First-principles data

Calculations on rhombohedral Rh4NiGe2 (No. 166) with DFT (r2SCAN) yield a logarithmic derivative of the magnetic moment with respect to volume of 1.95 and an incompressibility K of 207 GPa. Calculations on monoclinic CrMoY2C3 (No. 8) with DFT (r2SCAN) yield a T_Curie of 213 K, a mean-field ordering temperature of 302 K, a Weiss temperature of 302 K and a magnon energy bandwidth of 263 meV. With r2SCAN+U, we obtain for triclinic C16H12N4O22Rb2U (No. 2) a valence-band separation Ev1 − Ev2 of 0.02 eV. Calculations on orthorhombic PdRbCsSe2 (No. 44) with r2SCAN+rVV10 shifted to the HSE06 gap yield an index of refraction along a at a wavelength of 589 nm of 3.16, a refractive index for 589 nm light polarised parallel to the b-axis of 2.61 and a c-axis refractive index at 589 nm of 2.12. Calculations on cubic SnPr3 (No. 221) with DFT (r2SCAN) yield a 5d-projected electron count per Pr site in the occupied bands of 2.3, an occupied Pr 5d band centre relative to EF of -1.23 eV, a 5s-projected electron count per Sn site in the occupied bands of 1.4, an occupied Sn 5s band centre relative to EF of -7.29 eV, a 5p-projected electron count per Sn site in the occupied bands of 2.9 and an occupied Sn 5p band centre relative to EF of -2.05 eV. With DFT (r2SCAN), we obtain for orthorhombic AuPtSr2 (No. 38) a 450 nm reflectance of 42 %, a 550 nm reflectance of 45 %, a 633 nm reflectance of 41 % and a 650 nm reflectance of 41 %. Calculations on CsZnNpTe3 (Cmcm) with r2SCAN+rVV10 yield a net magnetic moment μ of 0.67 Bohr magnetons per atom. With DFT (r2SCAN), we obtain for tetragonal GdOF (No. 129) an E above hull of 9 meV/atom, a cohesive energy (E_coh) of 6.68 eV per atom and a ρ of 7.58 g/cm³. When GdOF (phase not stated) is measured, the density is 7.67 g/cm³. With DFT (r2SCAN), we obtain for orthorhombic MnNa3OS3 (No. 36) an average electron effective mass of 1.90 m_e. Calculations on monoclinic Ga4In5 (No. 12) with DFT (r2SCAN) yield a 450 nm reflectance of 87 %, a 550 nm reflectance of 86 %, a 633 nm reflectance of 85 % and a 650 nm reflectance of 85 %. Calculations on orthorhombic In11Ni6Nd5 (No. 65) with DFT (r2SCAN) yield a partial DOS of Nd 5d states at EF per eV and Nd atom of 0.44, a partial DOS of Ni 3d states at EF per eV and Ni atom of 0.47, a partial DOS of In 5s states at EF per eV and In atom of 0.032 and a partial DOS of In 5p states at EF per eV and In atom of 0.19. Calculations on monoclinic Pd6Sr2SiSb (No. 12) with DFT (r2SCAN) yield an absorptive part of the interband relative permittivity at 3 eV of 9.6 and an absorptive part of the interband relative permittivity at 5 eV of 4.3. With DFT (r2SCAN), we obtain for YAuGa6 (P4/mmm) a dNN(Ga–Ga) of 2.38 Å, a nearest-neighbour Au–Ga distance of 2.63 Å and a nearest-neighbour Y–Ga distance of 3.32 Å. Calculations on Ti3Mn (P4/mmm) with DFT (r2SCAN) yield an EFG tensor eigenvalue Vzz for Mn of 1.00 ×10²¹ V/m², a manganese electric field gradient (EFG) asymmetry parameter of 0.00, a magnitude of the Mn quadrupole coupling constant of 7.94 MHz and a highest pure quadrupole resonance frequency of manganese of 2.38 MHz. Calculations on Sr2RuNbO6 (I4/m) with DFT (r2SCAN) yield an absorptive part of the interband relative permittivity at 3 eV of 6.2 and an absorptive part of the interband relative permittivity at 5 eV of 3.5. With DFT (r2SCAN), we obtain for hexagonal FeHf2P2 (No. 194) an absolute local spin moment on Fe including SOC of 1.26 Bohr magnetons. With r2SCAN+U+rVV10, we obtain for monoclinic C6H13Cl2Fe2NO11 (No. 9) an average N Bader charge of -1.15 e, an average H Bader charge of 0.37 e, an average Fe Bader charge of 1.92 e, an average C Bader charge of 1.21 e, an average O Bader charge of -1.23 e and an average Cl Bader charge of -0.65 e. Calculations on monoclinic AcSBr (No. 14) with r2SCAN+rVV10 yield an EFG tensor eigenvalue Vzz for Ac of -11.3 ×10²¹ V/m², an actinium electric field gradient (EFG) asymmetry parameter of 0.67, an EFG tensor eigenvalue Vzz for S of -1.09 ×10²¹ V/m², a sulfur electric field gradient (EFG) asymmetry parameter of 0.32, a magnitude of the S quadrupole coupling constant of 1.83 MHz and a highest pure quadrupole resonance frequency of sulfur of 0.932 MHz. Calculations on rhombohedral MnCaNa2Br6 (No. 146) with r2SCAN+U+rVV10 yield a valence-band separation Ev1 − Ev2 within the VBM spin channel of 0.00 eV. Calculations on cubic InTl2LiCl6 (No. 225) with r2SCAN+rVV10 yield an average electron effective mass of 0.56 m_e. Calculations on trigonal Nb10Ge6N (No. 162) with DFT (r2SCAN) yield a partial DOS of Nb 4d states at EF per eV and Nb atom of 0.87, a partial DOS of Ge 4s states at EF per eV and Ge atom of 0.014, a partial DOS of Ge 4p states at EF per eV and Ge atom of 0.12 and a partial DOS of N 2p states at EF per eV and N atom of 0.080. Calculations on tetragonal Ru5Ta4Sc (No. 123) with DFT (r2SCAN) yield a plasma frequency of 4.19 eV, an rms Fermi velocity ⟨v_F²⟩^(1/2) of 3.79 ×10⁵ m/s, a ρ0 × λ of 12.0 ×10⁻¹⁶ Ω m², a min. plasma freq. of 2.64 eV, a largest intraband plasma frequency of 4.78 eV and a ρ0λ along the best axis of 9.27 ×10⁻¹⁶ Ω m². Calculations on orthorhombic IrCo5Mn6 (No. 71) with DFT (r2SCAN) yield a N(EF) of 0.71 per eV per atom. With DFT (r2SCAN), we obtain for monoclinic NiHf2 (No. 12) an average volume per atom of 18.1 A^3/atom. Experimentally, NiHf2 (I4/mcm) has a volume of 17.95 Å³/atom (diffraction). With DFT (r2SCAN), we obtain for orthorhombic AlPtTb (No. 62) an energy width ΔE of the hyperbolic window of 0.00 eV and a mean imaginary dielectric constant ε₂ due to interband transitions at wavelengths of 800 to 2500 nm of 39. With r2SCAN+rVV10, we obtain for tetragonal Sc5GeBi4 (No. 87) an average volume per atom of 25.6 A^3/atom. Calculations on orthorhombic GaLa4C (No. 36) with DFT (r2SCAN) yield a second-order elastic constant C11 of 74.8 GPa, a second-order elastic constant C12 of 37.0 GPa, a second-order elastic constant C13 of 27.2 GPa, a second-order elastic constant C22 of 53.5 GPa, a second-order elastic constant C23 of 22.1 GPa and a second-order elastic constant C33 of 56.6 GPa. Calculations on BaCa3Ni2 (C2/m) with r2SCAN+rVV10 yield a second-order elastic constant C44 of 13.4 GPa, a second-order elastic constant C55 of 11.0 GPa, a second-order elastic constant C66 of 11.1 GPa, a second-order elastic constant C15 of 6.5 GPa, a second-order elastic constant C25 of -1.5 GPa and a second-order elastic constant C35 of 2.6 GPa. Calculations on LiCrP2Se6 (C2) with r2SCAN+rVV10 yield a 3d-projected electron count per Cr site in the occupied bands of 4.7, a centre of gravity of the occupied Cr 3d states with respect to the top of the valence band of -1.94 eV, a 3p-projected electron count per P site in the occupied bands of 3.0, a 4p-projected electron count per Se site in the occupied bands of 4.5 and a centre of gravity of the occupied Se 4p states with respect to the top of the valence band of -2.50 eV. With DFT (r2SCAN), we obtain for tetragonal CuNiAs (No. 129) an unscreened Drude plasma frequency ħω_p of 5.51 eV, a lowest principal unscreened plasma frequency of 5.22 eV, a lowest plasmon excitation energy of 17.46 eV, a plasmonic figure of merit −ε′/ε″ at 633 nm of 0.28, a solar absorptance of an opaque sample of 41 % and a VLT (10 nm film) of 34 %. With hybrid DFT (HSE06), we obtain for orthorhombic PtPdAgO4 (No. 74) a highest Pd on-site moment magnitude within atom-centered spheres of 0.55 Bohr magnetons and a highest O on-site moment magnitude within atom-centered spheres of 0.15 Bohr magnetons. With DFT (r2SCAN), we obtain for hexagonal Al3Cu2Mg9Si7 (No. 174) a colour parameter L* of 78, a CIELAB a* of 1, a b* (CIELAB color) of -6 and a CIELAB chroma C* of 6.